First-principles data

formula & symmetry & system & measured & functional & remark & computed band gap [eV] \\
\hline
CsSe$_{3}$ & P$\bar{1}$, no. 2 & on the lattice of CsS3 & - & r²SCANh & - & 1.14 \\
Dy$_{2}$CuGa & P4/mmm, no. 123 & -1.5% uniaxial strain along [001] & - & HSE06 & not the ground state & 0.00 \\
CdAlInS$_{2}$Te$_{2}$ & C2, no. 5 & - & - & HSE06@PBE & - & 1.87 \\
alpha-PbO & P4/nmm & - & band gap = 1.9 eV (tetragonal, indirect) & HSE06 & - & 1.90 \\
NbIrCo$_{2}$ & Amm2, no. 38 & -2% uniaxial strain along [010] & - & r2SCAN & - & 0.00 \\
Pb$_{2}$ZrSnO$_{6}$ & P4/mmm, no. 123 & - & - & DD-PBE0 & - & 3.52 \\
WTaMoCo$_{5}$ & Cm, no. 8 & - & - & vdW-DF-C09 & - & 0.00 \\
Gd$_{2}$Pd$_{6}$In & P$\bar{3}$m1, no. 164 & +0.75% uniaxial strain along [0001] & - & HSE06 & - & 0.00 \\
Nb3W2Mo2 & R-3m & - & - & HISS & - & 0.00 \\
tungsten disulfide (WS$_{2}$) & - & two-dimensional crystal, -1% biaxial strain in its plane & - & WC & - & 1.98 \\
perovskite magnesium metagermanate & Pnma, no. 62 & - & MgGeO3 (Pbca): optical gap = 5.68 eV (polycrystal, 295 K, diffuse reflectance) & HSE06@PBE & - & 4.96 \\
Sr$_{2}$Bi$_{2}$O$_{2}$Se$_{3}$ & C2/m, no. 12 & at 2 GPa & - & AM05 & - & 1.17 \\
Cd$_{5}$ZnS$_{2}$Te$_{4}$ & Cm, no. 8 & +3% biaxial strain in the (001) plane, other dimensions held & - & LDA & - & 0.21 \\
C$_{14}$H$_{8}$S$_{6}$ & P2$_{1}$/c, no. 14 & at 4 GPa & - & vdW-DF-cx & - & 0.69 \\
2H-YCuO$_{2}$ & P6$_{3}$/mmc, no. 194 & -1.5% biaxial strain in the (0001) plane & unstrained YCuO2 (phase not stated): optical gap = 3.5 eV & HSE06 & - & 4.03 \\
GeSc$_{4}$Se$_{7}$ & P$\bar{3}$m1, no. 164 & - & - & HSE12s & - & 1.64 \\
alpha-quartz GeO2 & P3121 & +0.75% uniaxial strain along [1-100] & unstrained GeO2 (hexagonal, quartz type, P3121): band gap = 6.6 eV & ωB97X & - & 10.53 \\
Ta$_{6}$IrRh & Pm$\bar{3}$, no. 200 & on the lattice of Mo6IrRh & - & AM05 & - & 0.00 \\
Ti2Fe2Co2AlGa & P-4m2 & on the lattice of Ti2Fe2Ir2AlGa & - & LDA & - & 0.00 \\
MoSbF$_{6}$ & R$\bar{3}$, no. 148 & on the lattice of MoBiF6 & - & PBEsol & - & 1.40 \\
YGeNO$_{2}$ & I2$_{1}$2$_{1}$2$_{1}$, no. 24 & on the lattice of YTiNO2 & - & DSH & - & 2.21 \\
RhCo3Ni2Pt6 & I4/mmm & - & - & PBEsol & - & 0.00 \\
NaSrSb & P6$_{3}$/mmc, no. 194 & +1% uniaxial strain along [1-100], other dimensions held & - & HSE06 & - & 0.22 \\
Sn$_{4}$GeSiC$_{2}$ & Pm, no. 6 & at 2 GPa & - & PBEsol & - & 0.00 \\